DFT results

At the DFT-r2SCAN level, rhombohedral SnGeSeTe (R3m) shows an a-axis length of 4.206 Å, a lattice constant c of 22.06 Å, a density of 5.866 g/cm^3, an average nearest-neighbor distance ⟨d_NN⟩ of 2.828 Å and a shortest interatomic distance of 2.824 Å. At the DFT-r2SCAN level, Si substituting for O (next to 2 Nb) in R-niobia (1 of 30 replaced) shows an a-axis length of 12.98 Å, a b lattice parameter of 3.787 Å, a lattice constant c of 4.034 Å, an avg. dopant–NN distance (2 neighbors) of 2.065 Å and a change in average atomic volume of 0.944 %. According to DFT-r2SCAN, Sc substituting for Sr (6-fold site) in orthorhombic Sr2Ta2O7 (strontium pyrotantalate) (Cmcm) (25% Sc substitution) has an a-axis length of 3.945 Å, a b lattice parameter of 26.78 Å, a lattice constant c of 5.594 Å, an avg. dopant–NN distance (6 neighbors) of 2.286 Å and a change in average atomic volume of -4.114 %. At the DFT-HSE06 level, Pb substituting for Ga in trigonal Sr3Ga3Si2SbO14 (P321) (1 of 6 replaced) shows an a-axis length of 8.393 Å, a lattice constant c of 5.174 Å, an avg. dopant–NN distance (4 neighbors) of 2.172 Å and a change in average atomic volume of 3.735 %. At the DFT-r2SCAN level, Fe substituting for Ga (3-fold site) in rhombohedral Sr6Ga5N (R-3c) (1 of 10 replaced) shows an a-axis length of 7.567 Å, a lattice constant c of 40.49 Å, an avg. dopant–NN distance (3 neighbors) of 2.579 Å and a change in average atomic volume of 1.028 %. According to DFT-r2SCAN, W substituting for Ta in trigonal TaNbMo2C2 (P3m1) (1 of 4 replaced) has an a-axis length of 3.093 Å, a lattice constant c of 9.482 Å, an avg. dopant–NN distance (3 neighbors) of 2.135 Å and a change in average atomic volume of -0.654 %. At the DFT-r2SCAN level, Cu substituting for Pt in cubic LaPt4Zn (F-43m) (1 of 16 replaced) shows an a-axis length of 7.598 Å, an avg. dopant–NN distance (6 neighbors) of 2.576 Å and a change in average atomic volume of -0.642 %. At the DFT-r2SCAN level, orthorhombic LaAlO3 (lanthanum aluminum oxide) (Imma) shows an a-axis length of 5.360 Å, a b lattice parameter of 7.572 Å and a lattice constant c of 5.374 Å. According to r²SCAN+D3(BJ), trigonal W3MoS2Se6 (P3m1) has an a-axis length of 3.266 Å and a lattice constant c of 25.77 Å. At the DFT-r2SCAN level, tetragonal Fe15GaGe4 (P4/mmm) shows an a-axis length of 3.658 Å and a lattice constant c of 18.29 Å. At the r²SCAN+rVV10 level, Se substituting for O (site 1 of 2) in monoclinic CrO2F2 (chromium difluoride dioxide) (P2_1/c) (1 of 16 replaced) (remark: doubtful: a label or description may not fit the structure that was computed) shows an a-axis length of 8.009 Å, a b lattice parameter of 4.297 Å, a lattice constant c of 8.388 Å, a mean nearest-neighbor distance d_NN of the dopant site of 2.110 Å and a change in average atomic volume of 5.092 %. According to DFT-r2SCAN, hexagonal ordered Ta0.5Nb0.5N (P-6m2) has an a-axis length of 2.947 Å, a lattice constant c of 5.767 Å, a density of 11.56 g/cm^3, an average nearest-neighbor distance ⟨d_NN⟩ of 2.227 Å and a shortest interatomic distance of 2.224 Å. According to DFT-r2SCAN, Sr substituting for Y (site 1 of 2) in Y6PAs5 (C2/m) (1 in 18) has an a-axis length of 7.139 Å, a b lattice parameter of 12.36 Å, a lattice constant c of 7.131 Å, an avg. dopant–NN distance (6 neighbors) of 3.010 Å and a change in average atomic volume of 1.337 %. According to DFT-PBEsol, Zr substituting for Gd in hexagonal GdCuO2 (P6_3/mmc) (1 of 8 replaced) has an a-axis length of 3.571 Å, a lattice constant c of 11.17 Å, an avg. dopant–NN distance (6 neighbors) of 2.156 Å and a change in average atomic volume of -1.756 %. According to DFT-r2SCAN, Ga substituting for In in tetragonal LaPd9In2 (P4/mmm) (1 of 4 replaced) has an a-axis length of 4.108 Å, a lattice constant c of 11.85 Å, an avg. dopant–NN distance (12 neighbors) of 2.785 Å and a change in average atomic volume of -1.242 %. At the DFT-PBEsol level, Heusler UNi2In shows an a-axis length of 6.377 Å. According to DFT-PBEsol, a thin (100)-oriented layer of CaPtAl (≈7-Å-thick layer) has an a-axis length of 4.282 Å, a b lattice parameter of 7.730 Å, an average nearest-neighbor distance ⟨d_NN⟩ of 2.619 Å and a thickness between the outermost atoms of 5.999 Å. At the DFT-PBEsol level, Fe substituting for Ir in hexagonal IrCo6 (P-6m2) (16.7% Fe substitution) shows an a-axis length of 2.523 Å, a lattice constant c of 27.96 Å, an avg. dopant–NN distance (12 neighbors) of 2.530 Å and a change in average atomic volume of -1.233 %. At the DFT-HSE06 level, Cr substituting for Ti in β-Al2TiO5 (Cmcm) (1 in 6) shows an a-axis length of 3.581 Å, a b lattice parameter of 9.331 Å, a lattice constant c of 9.621 Å, an avg. dopant–NN distance (6 neighbors) of 1.925 Å and a change in average atomic volume of -0.547 %. At the DFT-r2SCAN level, tetragonal CaLa4Te5 (I4/mmm) shows an a-axis length of 4.572 Å and a lattice constant c of 32.44 Å. According to DFT-r2SCAN, Fe substituting for Ni in monoclinic Mg4NiO5 (C2/m) (1 of 5 replaced) has an a-axis length of 9.853 Å, a b lattice parameter of 2.970 Å, a lattice constant c of 7.278 Å, an avg. dopant–NN distance (6 neighbors) of 2.139 Å and a change in average atomic volume of 0.470 %. At the DFT-r2SCAN level, Hf2RuSi2 (C2/m) shows an a-axis length of 9.918 Å, a b lattice parameter of 3.994 Å and a lattice constant c of 9.424 Å. At the DFT-r2SCAN level, K2Mg2Si2O7 (P-31m) shows an a-axis length of 5.080 Å and a lattice constant c of 6.591 Å. At the DFT-r2SCAN level, Co substituting for V (site 1 of 2) in V2O3 (Ia-3) (1 in 16) shows an a-axis length of 9.357 Å, an avg. dopant–NN distance (6 neighbors) of 2.073 Å and a change in average atomic volume of 0.021 %. According to DFT-r2SCAN, W substituting for Hf in rhombohedral Hf2ZrTiN4 (R-3m) (1 of 8 replaced) has an a-axis length of 3.161 Å, a lattice constant c of 30.86 Å, an avg. dopant–NN distance (6 neighbors) of 2.241 Å and a change in average atomic volume of -0.882 %. At the DFT-r2SCAN level, monoclinic RuPtO4 (P2_1/c) shows an a-axis length of 5.502 Å, a b lattice parameter of 4.495 Å, a lattice constant c of 5.505 Å, a density of 9.373 g/cm^3, an average nearest-neighbor distance ⟨d_NN⟩ of 1.952 Å and a cell angle beta (conventional cell) of 110.4 deg. According to DFT-r2SCAN, N substituting for S (site 5 of 7) in monoclinic Mg4Zn4S7Se (Pm) (1 of 14 replaced) has an a-axis length of 6.761 Å, a b lattice parameter of 3.858 Å, a lattice constant c of 12.76 Å, an avg. dopant–NN distance (4 neighbors) of 2.017 Å and a change in average atomic volume of -3.288 %. At the HSE06+D3 level, As substituting for S in monoclinic SiSSe (C2/m) (6.25% As substitution) shows an a-axis length of 11.74 Å, a b lattice parameter of 5.704 Å, a lattice constant c of 5.690 Å, an avg. dopant–NN distance (2 neighbors) of 2.345 Å and a change in average atomic volume of 0.144 %. According to DFT-PBEsol, ErAgW2O8 (C2/m) has an a-axis length of 9.813 Å, a b lattice parameter of 10.69 Å, a lattice constant c of 7.141 Å and a cell angle beta (conventional cell) of 127.3 deg. Measurements on it find a = 9.86, b = 10.67, c = 7.2 Å (diffraction, on the paper's own axes). According to DFT-r2SCAN, chalcopyrite copper gallium disulfide has an a-axis length of 5.320 Å and a lattice constant c of 10.50 Å. Measurements on CuGaS2 (I-42d) find a = 5.35, c = 10.46 Å (chalcopyrite, 298 K). At the DFT-r2SCAN level, Y substituting for Ir in rutile iridium dioxide (1 of 8 replaced) shows an a-axis length of 4.562 Å, a lattice constant c of 3.197 Å, an avg. dopant–NN distance (6 neighbors) of 2.153 Å and a change in average atomic volume of 4.497 %. According to DFT-PBEsol, a (100) film of Cu5Zn2Al (about 7 Å thick ({110} on the underlying tetragonal axes)) has an a-axis length of 3.717 Å, a b lattice parameter of 14.05 Å, an average nearest-neighbor distance ⟨d_NN⟩ of 2.498 Å and a thickness between the outermost atoms of 5.735 Å.